Relaxed structures from a DFT study of Sn on C's site in C (Fd-3m)

They can include metastable forms and reference structures, such as a clean host or a free molecule. Learned potentials proposed many of the starting structures, and made any amorphous part.

A periodic cell (C127Sn, charge +2, net moment 2 μB), relaxed in DD-RSH-CAM with forces of up to 0.13 eV/Å left:
128
Lattice="7.1195 -7.1195 0 7.1195 0 7.1195 0 -7.1195 7.1195" pbc="T T T"
C 4.865 -3.973 1.34
C 3.146 -2.257 1.339
C 6.457 -5.575 1.545
C 1.518 -0.656 1.547
C 3.996 -4.893 2.225
C 2.228 -3.128 2.227
C 7.584 -8.515 2.284
C 5.744 -6.668 2.268
C 6.68 -7.568 3.135
C 4.864 -5.779 3.146
C 8.455 -5.791 3.132
C 3.116 -4.006 3.111
C 6.665 -3.974 3.144
C 4.896 -2.224 3.111
C 3.147 -0.451 3.146
C 1.337 -2.262 3.151
C 7.565 -10.235 4.002
C 5.782 -8.457 4.009
C 9.348 -8.459 4.016
C 4.006 -6.678 4.001
C 7.564 -6.676 4.016
C 2.228 -4.89 3.989
C 5.782 -4.893 4.015
C 4.007 -3.115 4.002
C 6.677 -9.343 4.895
C 4.897 -7.564 4.896
C 8.457 -7.566 4.901
C 3.147 -5.779 4.859
C 6.675 -5.785 4.901
C 10.234 -5.786 4.895
C 1.337 -3.968 4.854
C 4.896 -4.006 4.894
C 8.456 -4.008 4.896
C 6.665 -2.256 4.861
C 3.116 -2.224 4.894
C 4.864 -0.451 4.859
C 7.584 -11.954 5.721
C 2.272 -6.654 5.73
C 5.782 -10.229 5.78
C 9.347 -10.221 5.778
C 4.006 -8.454 5.782
C 7.563 -8.452 5.785
C 11.115 -8.457 5.78
C 5.785 -6.676 5.785
C 9.343 -6.674 5.785
C 4.016 -4.892 5.779
C 7.565 -4.897 5.785
C 5.783 -3.127 5.78
C 1.518 -5.574 6.458
C 6.457 -0.655 6.46
C 6.68 -11.104 6.668
C 4.897 -9.342 6.672
C 8.457 -9.337 6.671
C 3.127 -7.561 6.676
C 6.676 -7.564 6.674
C 10.229 -7.565 6.672
C 4.9 -5.785 6.672
C 8.455 -5.786 6.674
C 11.997 -5.787 6.673
C 3.146 -3.973 6.665
C 6.676 -4.013 6.673
C 10.234 -4.007 6.673
C 4.864 -2.258 6.665
C 8.455 -2.243 6.678
C 9.391 -11.964 7.543
Sn 7.575 -13.794 7.562
C 5.745 -11.972 7.567
C 4.006 -10.236 7.558
C 7.564 -10.222 7.561
C 11.125 -10.233 7.566
C 2.271 -8.505 7.581
C 5.785 -8.452 7.561
C 9.343 -8.452 7.563
C 12.865 -8.498 7.557
C 4.013 -6.675 7.562
C 7.564 -6.675 7.562
C 11.115 -6.675 7.562
C 5.785 -4.897 7.563
C 9.343 -4.897 7.562
C 7.564 -3.127 7.564
C 8.455 -11.106 8.447
C 3.127 -5.789 8.449
C 6.676 -9.337 8.451
C 10.234 -9.342 8.451
C 4.9 -7.565 8.452
C 8.455 -7.563 8.45
C 11.997 -7.563 8.451
C 6.676 -5.786 8.451
C 10.229 -5.784 8.452
C 4.897 -4.008 8.452
C 8.457 -4.013 8.453
C 6.68 -2.246 8.456
C 11.125 -12.015 9.342
C 5.783 -10.223 9.344
C 9.346 -10.23 9.343
C 12.901 -10.24 9.345
C 4.016 -8.458 9.346
C 7.565 -8.452 9.339
C 11.12 -8.457 9.344
C 5.785 -6.674 9.339
C 9.343 -6.675 9.339
C 7.563 -4.897 9.339
C 9.392 -13.815 9.395
C 7.559 -11.973 9.384
C 10.234 -11.125 10.231
C 8.456 -9.342 10.229
C 12.015 -9.345 10.233
C 6.676 -7.564 10.223
C 10.234 -7.564 10.229
C 4.896 -5.785 10.229
C 8.457 -5.783 10.223
C 6.677 -4.007 10.23
C 11.125 -13.792 11.123
C 9.346 -12.014 11.127
C 12.901 -12.012 11.115
C 7.574 -10.235 11.122
C 11.123 -10.235 11.122
C 5.782 -8.456 11.109
C 9.346 -8.455 11.117
C 7.564 -6.673 11.109
C 12.015 -11.124 12.011
C 10.234 -9.344 12.013
C 8.455 -7.559 11.992
C 6.68 -5.781 11.99
C 12.864 -13.801 12.857
C 11.12 -12.012 12.9
C 9.346 -10.239 12.901
C 7.559 -8.496 12.859

A periodic cell (C127Sn, charge +1, net moment 1 μB), relaxed in DD-RSH-CAM with forces of up to 0.14 eV/Å left:
128
Lattice="7.1195 -7.1195 0 7.1195 0 7.1195 0 -7.1195 7.1195" pbc="T T T"
C 4.859 -3.972 1.331
C 3.147 -2.254 1.331
C 6.452 -5.591 1.526
C 1.523 -0.641 1.531
C 3.991 -4.891 2.225
C 2.227 -3.125 2.226
C 7.589 -8.509 2.278
C 5.732 -6.659 2.27
C 6.678 -7.564 3.127
C 4.859 -5.785 3.144
C 8.457 -5.792 3.125
C 3.111 -4.005 3.11
C 6.665 -3.979 3.137
C 1.331 -2.256 3.145
C 4.896 -2.223 3.111
C 3.147 -0.443 3.143
C 7.567 -10.233 4.002
C 5.783 -8.454 4.006
C 9.347 -8.458 4.013
C 4.004 -6.673 4
C 7.563 -6.675 4.011
C 2.227 -4.889 3.99
C 5.78 -4.894 4.012
C 4.005 -3.114 4.002
C 6.676 -9.343 4.893
C 4.897 -7.563 4.893
C 8.455 -7.565 4.898
C 3.148 -5.785 4.86
C 6.675 -5.784 4.897
C 10.231 -5.785 4.893
C 1.331 -3.971 4.859
C 4.896 -4.005 4.893
C 8.454 -4.005 4.894
C 3.111 -2.223 4.893
C 6.665 -2.248 4.867
C 4.859 -0.443 4.86
C 7.589 -11.958 5.725
C 2.282 -6.646 5.727
C 5.783 -10.23 5.781
C 9.347 -10.222 5.777
C 4.008 -8.453 5.782
C 7.562 -8.452 5.783
C 11.111 -8.456 5.778
C 5.786 -6.674 5.783
C 9.34 -6.673 5.783
C 4.017 -4.89 5.778
C 7.563 -4.895 5.784
C 5.78 -3.123 5.782
C 1.523 -5.587 6.472
C 6.452 -0.637 6.478
C 6.678 -11.11 6.67
C 4.897 -9.342 6.672
C 8.455 -9.338 6.67
C 3.13 -7.561 6.674
C 6.676 -7.563 6.672
C 10.225 -7.564 6.671
C 4.902 -5.783 6.671
C 8.453 -5.784 6.672
C 11.992 -5.784 6.672
C 3.147 -3.973 6.672
C 6.675 -4.008 6.672
C 10.231 -4.004 6.673
C 4.859 -2.256 6.673
C 8.457 -2.236 6.68
C 9.401 -11.96 7.534
C 12.852 -8.501 7.546
Sn 7.578 -13.794 7.562
C 5.733 -11.966 7.576
C 4.004 -10.235 7.562
C 7.563 -10.225 7.56
C 11.123 -10.232 7.561
C 2.281 -8.507 7.589
C 5.786 -8.452 7.561
C 9.34 -8.452 7.562
C 4.015 -6.673 7.561
C 7.562 -6.673 7.561
C 11.11 -6.674 7.561
C 5.786 -4.895 7.562
C 9.34 -4.895 7.561
C 7.563 -3.122 7.563
C 8.456 -11.111 8.443
C 3.13 -5.786 8.449
C 6.675 -9.339 8.451
C 10.231 -9.343 8.45
C 4.902 -7.564 8.452
C 8.453 -7.563 8.451
C 11.992 -7.563 8.451
C 6.676 -5.784 8.451
C 10.226 -5.783 8.452
C 4.897 -4.005 8.451
C 8.455 -4.009 8.453
C 6.678 -2.238 8.453
C 11.127 -12.013 9.341
C 5.78 -10.224 9.341
C 9.343 -10.231 9.341
C 12.902 -10.237 9.342
C 4.017 -8.457 9.345
C 7.563 -8.452 9.339
C 11.116 -8.455 9.343
C 5.786 -6.673 9.34
C 9.34 -6.674 9.34
C 7.562 -4.895 9.34
C 9.401 -13.821 9.396
C 7.558 -11.98 9.375
C 10.234 -11.125 10.23
C 8.454 -9.342 10.229
C 12.014 -9.343 10.231
C 6.675 -7.563 10.226
C 10.231 -7.563 10.231
C 4.896 -5.784 10.23
C 8.455 -5.782 10.225
C 6.676 -4.004 10.23
C 11.123 -13.794 11.123
C 9.343 -12.013 11.124
C 12.902 -12.012 11.117
C 7.57 -10.233 11.121
C 11.122 -10.233 11.121
C 5.78 -8.453 11.111
C 9.343 -8.453 11.119
C 7.563 -6.672 11.112
C 12.014 -11.124 12.011
C 10.234 -9.342 12.012
C 8.457 -7.555 11.998
C 6.678 -5.783 11.996
C 12.852 -13.808 12.853
C 11.116 -12.011 12.899
C 9.343 -10.235 12.901
C 7.558 -8.487 12.867

A periodic cell (C127Sn), relaxed in DD-RSH-CAM with forces of up to 0.21 eV/Å left:
128
Lattice="7.1195 -7.1195 0 7.1195 0 7.1195 0 -7.1195 7.1195" pbc="T T T"
C 4.865 -3.974 1.328
C 3.147 -2.256 1.329
C 6.485 -5.597 1.522
C 1.527 -0.637 1.526
C 3.993 -4.892 2.226
C 2.228 -3.127 2.227
C 7.59 -8.506 2.274
C 5.732 -6.65 2.274
C 6.677 -7.563 3.125
C 4.865 -5.79 3.144
C 8.454 -5.787 3.125
C 3.115 -4.007 3.111
C 6.68 -3.974 3.144
C 1.332 -2.256 3.144
C 4.898 -2.224 3.111
C 3.147 -0.442 3.144
C 7.568 -10.235 4.002
C 5.784 -8.455 4.006
C 9.347 -8.458 4.014
C 4.004 -6.672 4.002
C 7.564 -6.675 4.011
C 2.228 -4.891 3.991
C 5.78 -4.892 4.014
C 4.004 -3.115 4.003
C 6.676 -9.344 4.893
C 4.897 -7.564 4.893
C 8.456 -7.565 4.898
C 3.147 -5.789 4.861
C 6.675 -5.784 4.898
C 10.235 -5.785 4.893
C 1.332 -3.974 4.861
C 4.898 -4.007 4.894
C 8.456 -4.006 4.893
C 6.68 -2.256 4.861
C 3.115 -2.224 4.894
C 4.865 -0.44 4.861
C 7.59 -11.963 5.731
C 2.276 -6.647 5.73
C 5.784 -10.231 5.782
C 9.347 -10.223 5.779
C 4.007 -8.454 5.782
C 7.563 -8.453 5.784
C 11.112 -8.458 5.779
C 5.786 -6.675 5.784
C 9.342 -6.674 5.784
C 4.016 -4.891 5.779
C 7.564 -4.897 5.784
C 5.78 -3.126 5.779
C 1.526 -5.593 6.479
C 6.485 -0.633 6.484
C 6.677 -11.113 6.674
C 4.897 -9.344 6.672
C 8.456 -9.34 6.672
C 3.128 -7.563 6.674
C 6.676 -7.564 6.673
C 10.23 -7.565 6.672
C 4.901 -5.785 6.672
C 8.455 -5.785 6.673
C 12.003 -5.786 6.674
C 3.147 -3.974 6.676
C 6.675 -4.01 6.672
C 10.234 -4.006 6.673
C 4.865 -2.256 6.677
C 8.454 -2.237 6.674
C 9.396 -11.962 7.535
C 12.851 -8.506 7.537
Sn 7.569 -13.794 7.563
C 5.732 -11.963 7.587
C 4.004 -10.235 7.565
C 7.564 -10.226 7.562
C 11.124 -10.234 7.559
C 2.277 -8.508 7.59
C 5.786 -8.453 7.561
C 9.342 -8.453 7.563
C 4.013 -6.675 7.562
C 7.564 -6.675 7.562
C 11.116 -6.675 7.562
C 5.786 -4.897 7.563
C 9.342 -4.897 7.561
C 7.564 -3.123 7.562
C 8.454 -11.112 8.45
C 6.675 -9.34 8.453
C 10.234 -9.344 8.451
C 4.901 -7.565 8.453
C 8.455 -7.564 8.451
C 12.003 -7.563 8.451
C 3.128 -5.787 8.45
C 6.676 -5.785 8.451
C 10.23 -5.784 8.453
C 4.897 -4.006 8.452
C 8.456 -4.01 8.453
C 6.677 -2.237 8.451
C 11.127 -12.015 9.342
C 5.78 -10.223 9.345
C 9.344 -10.231 9.342
C 12.904 -10.238 9.342
C 4.016 -8.458 9.346
C 7.564 -8.453 9.34
C 11.12 -8.455 9.342
C 5.786 -6.674 9.34
C 9.342 -6.675 9.34
C 7.563 -4.896 9.34
C 9.396 -13.822 9.395
C 7.537 -11.962 9.395
C 10.235 -11.125 10.231
C 8.456 -9.343 10.231
C 12.016 -9.344 10.231
C 6.675 -7.565 10.227
C 10.235 -7.564 10.231
C 4.897 -5.785 10.231
C 8.456 -5.784 10.227
C 6.676 -4.006 10.231
C 11.124 -13.797 11.122
C 9.344 -12.015 11.125
C 12.904 -12.014 11.119
C 7.562 -10.234 11.122
C 11.123 -10.235 11.122
C 5.78 -8.458 11.111
C 9.344 -8.454 11.119
C 7.564 -6.675 11.114
C 12.016 -11.125 12.012
C 10.235 -9.344 12.012
C 8.454 -7.563 11.999
C 6.677 -5.786 12
C 7.538 -8.507 12.849
C 12.852 -13.819 12.85
C 11.12 -12.014 12.902
C 9.344 -10.238 12.902

A periodic cell (C127Sn, charge +4), relaxed in DD-RSH-CAM with forces of up to 0.12 eV/Å left:
128
Lattice="7.1195 -7.1195 0 7.1195 0 7.1195 0 -7.1195 7.1195" pbc="T T T"
C 4.859 -3.967 1.358
C 3.142 -2.258 1.352
C 6.45 -5.562 1.56
C 1.517 -0.667 1.562
C 3.999 -4.893 2.227
C 2.228 -3.129 2.229
C 7.582 -8.514 2.285
C 5.759 -6.674 2.262
C 6.678 -7.567 3.144
C 8.452 -5.789 3.141
C 3.111 -4.004 3.115
C 4.89 -2.223 3.113
C 4.86 -5.764 3.152
C 6.65 -3.969 3.151
C 1.338 -2.266 3.158
C 3.144 -0.459 3.153
C 7.562 -10.234 4.005
C 5.782 -8.458 4.013
C 9.349 -8.459 4.019
C 4.01 -6.683 4.002
C 7.566 -6.676 4.021
C 2.229 -4.89 3.99
C 5.785 -4.892 4.019
C 4.01 -3.115 4.005
C 6.673 -9.341 4.898
C 4.895 -7.564 4.899
C 8.454 -7.566 4.907
C 3.144 -5.77 4.857
C 6.674 -5.786 4.907
C 10.232 -5.785 4.9
C 1.338 -3.963 4.851
C 4.891 -4.006 4.896
C 8.455 -4.009 4.9
C 6.65 -2.26 4.858
C 3.111 -2.225 4.895
C 4.86 -0.465 4.857
C 7.582 -11.954 5.724
C 2.267 -6.661 5.735
C 5.783 -10.227 5.781
C 9.348 -10.22 5.781
C 4.006 -8.455 5.784
C 7.565 -8.451 5.788
C 11.119 -8.456 5.783
C 5.786 -6.675 5.789
C 9.345 -6.674 5.788
C 4.017 -4.892 5.782
C 7.567 -4.898 5.788
C 5.786 -3.128 5.783
C 1.517 -5.562 6.448
C 6.45 -0.667 6.449
C 6.679 -11.098 6.671
C 4.895 -9.339 6.675
C 8.454 -9.334 6.674
C 3.124 -7.559 6.678
C 6.673 -7.562 6.677
C 10.226 -7.564 6.675
C 4.897 -5.785 6.675
C 8.453 -5.787 6.677
C 11.994 -5.788 6.677
C 3.142 -3.971 6.657
C 6.674 -4.015 6.677
C 10.232 -4.008 6.675
C 4.859 -2.262 6.652
C 8.451 -2.248 6.679
Sn 7.58 -13.794 7.565
C 5.761 -11.98 7.562
C 9.384 -11.967 7.556
C 4.01 -10.237 7.552
C 7.566 -10.219 7.563
C 11.129 -10.231 7.577
C 2.265 -8.501 7.573
C 5.786 -8.451 7.564
C 9.345 -8.451 7.565
C 12.881 -8.488 7.567
C 4.013 -6.674 7.565
C 7.566 -6.674 7.564
C 11.118 -6.674 7.565
C 5.786 -4.898 7.565
C 9.345 -4.897 7.564
C 7.566 -3.129 7.566
C 8.451 -11.1 8.45
C 6.674 -9.333 8.453
C 10.232 -9.34 8.454
C 4.897 -7.564 8.454
C 8.453 -7.562 8.451
C 11.994 -7.561 8.452
C 3.124 -5.79 8.451
C 6.673 -5.786 8.452
C 10.226 -5.784 8.454
C 4.895 -4.009 8.454
C 8.454 -4.015 8.456
C 6.679 -2.251 8.458
C 11.126 -12.014 9.345
C 5.786 -10.22 9.346
C 9.348 -10.229 9.347
C 12.902 -10.241 9.348
C 4.017 -8.457 9.347
C 7.567 -8.451 9.341
C 11.123 -8.457 9.348
C 5.786 -6.673 9.34
C 9.345 -6.674 9.341
C 7.564 -4.897 9.341
C 9.387 -13.808 9.394
C 7.568 -11.976 9.384
C 10.232 -11.125 10.234
C 8.455 -9.34 10.229
C 12.013 -9.345 10.235
C 6.674 -7.563 10.222
C 10.232 -7.563 10.229
C 4.895 -5.785 10.23
C 8.454 -5.783 10.222
C 6.673 -4.007 10.231
C 11.129 -13.785 11.127
C 9.349 -12.013 11.13
C 12.902 -12.01 11.117
C 7.585 -10.234 11.124
C 11.124 -10.234 11.124
C 5.785 -8.456 11.11
C 9.349 -8.455 11.118
C 7.566 -6.673 11.108
C 12.013 -11.123 12.013
C 10.232 -9.343 12.014
C 8.452 -7.56 11.988
C 6.678 -5.781 11.985
C 12.879 -13.795 12.867
C 11.123 -12.011 12.901
C 9.348 -10.239 12.902
C 7.568 -8.492 12.865

A periodic cell (C127Sn, charge +3, net moment 1 μB), relaxed in DD-RSH-CAM:
128
Lattice="7.1195 -7.1195 0 7.1195 0 7.1195 0 -7.1195 7.1195" pbc="T T T"
C 4.857 -3.969 1.345
C 3.142 -2.255 1.341
C 6.447 -5.571 1.546
C 1.515 -0.654 1.547
C 3.996 -4.891 2.225
C 2.228 -3.127 2.226
C 7.585 -8.513 2.283
C 5.75 -6.667 2.264
C 6.677 -7.566 3.135
C 4.857 -5.772 3.147
C 8.454 -5.79 3.133
C 3.108 -4.004 3.111
C 6.651 -3.974 3.142
C 4.89 -2.222 3.111
C 3.144 -0.451 3.146
C 1.332 -2.261 3.15
C 7.565 -10.233 4.002
C 5.782 -8.456 4.008
C 9.348 -8.458 4.015
C 4.007 -6.678 3.999
C 7.565 -6.676 4.015
C 2.228 -4.889 3.988
C 5.783 -4.893 4.014
C 4.008 -3.114 4.002
C 6.673 -9.341 4.894
C 4.894 -7.563 4.895
C 8.453 -7.565 4.901
C 3.143 -5.777 4.857
C 6.673 -5.784 4.901
C 10.23 -5.785 4.895
C 1.332 -3.966 4.853
C 4.89 -4.005 4.893
C 8.454 -4.007 4.896
C 6.651 -2.253 4.861
C 3.108 -2.224 4.892
C 4.856 -0.455 4.856
C 7.585 -11.953 5.721
C 2.276 -6.654 5.729
C 5.783 -10.228 5.779
C 9.348 -10.22 5.777
C 4.008 -8.454 5.781
C 7.564 -8.451 5.784
C 11.115 -8.456 5.779
C 5.786 -6.674 5.785
C 9.343 -6.673 5.785
C 4.018 -4.891 5.778
C 7.565 -4.896 5.785
C 5.784 -3.126 5.781
C 1.515 -5.573 6.457
C 6.446 -0.656 6.457
C 6.678 -11.102 6.669
C 4.895 -9.34 6.672
C 8.453 -9.335 6.67
C 3.126 -7.559 6.674
C 6.673 -7.562 6.673
C 10.224 -7.564 6.671
C 4.898 -5.783 6.672
C 8.451 -5.785 6.674
C 11.99 -5.786 6.673
C 3.142 -3.972 6.663
C 6.673 -4.012 6.673
C 10.23 -4.006 6.673
C 4.856 -2.259 6.659
C 8.454 -2.243 6.678
C 9.394 -11.963 7.545
Sn 7.579 -13.793 7.561
C 5.75 -11.973 7.567
C 4.007 -10.236 7.555
C 7.565 -10.221 7.56
C 11.127 -10.231 7.568
C 2.274 -8.504 7.578
C 5.786 -8.451 7.561
C 9.343 -8.451 7.562
C 12.87 -8.494 7.556
C 4.014 -6.674 7.561
C 7.565 -6.674 7.561
C 11.115 -6.674 7.562
C 5.786 -4.896 7.562
C 9.343 -4.896 7.561
C 7.565 -3.126 7.563
C 8.454 -11.104 8.445
C 8.451 -7.562 8.45
C 11.99 -7.561 8.45
C 3.126 -5.788 8.448
C 6.673 -5.785 8.45
C 6.673 -9.335 8.45
C 10.23 -9.341 8.45
C 4.898 -7.564 8.451
C 10.224 -5.783 8.452
C 4.895 -4.007 8.451
C 8.453 -4.012 8.453
C 6.678 -2.245 8.455
C 11.127 -12.013 9.342
C 5.784 -10.221 9.342
C 9.347 -10.229 9.342
C 12.902 -10.239 9.344
C 4.018 -8.456 9.345
C 7.566 -8.451 9.338
C 11.12 -8.456 9.344
C 5.786 -6.673 9.338
C 9.343 -6.674 9.339
C 7.564 -4.896 9.339
C 9.395 -13.813 9.394
C 7.57 -11.981 9.375
C 10.232 -11.124 10.231
C 8.454 -9.34 10.227
C 12.012 -9.344 10.232
C 6.673 -7.563 10.222
C 10.23 -7.562 10.228
C 4.894 -5.784 10.228
C 8.453 -5.782 10.222
C 6.673 -4.006 10.229
C 11.127 -13.788 11.123
C 9.347 -12.013 11.126
C 12.902 -12.011 11.115
C 7.582 -10.233 11.121
C 11.124 -10.233 11.121
C 5.783 -8.454 11.108
C 9.347 -8.454 11.117
C 7.565 -6.671 11.108
C 12.013 -11.123 12.011
C 10.232 -9.342 12.012
C 8.454 -7.557 11.99
C 6.677 -5.781 11.988
C 12.869 -13.8 12.858
C 11.12 -12.011 12.898
C 9.347 -10.237 12.9
C 7.57 -8.485 12.868
